Calculated properties

Task: estimate the r2SCAN result for Te substituting for Se in a sheet of Mg2SeI2 (1 in 9).
Answer: electron affinity 3.3 eV

Q: What does r2SCAN give for a neutral potassium vacancy (site 1 of 2) in NbTaK2O6 (Cm) (30-atom cell)?
A: The theoretical widest gap near the Fermi level is 2.646 eV and the theoretical gap between filled and empty levels is 0.000 eV.
Experiment gives undoped KTa0.5Nb0.5O3 (alloy) a band gap of 3.6 eV.

Task: estimate the SevenNet-l3i5 (machine-learned potential) result for CV2 (Pbcn).
Answer: volume 11 Å³/atom
As measured, it has a volume of 10.99 Å³/atom (diffraction).

Q: What does HSE06 give for substitutional bismuth on the strontium site in AlSr2BaO4F (I4/mcm) (1 in 8)?
A: The substitution energy is 6.3 eV.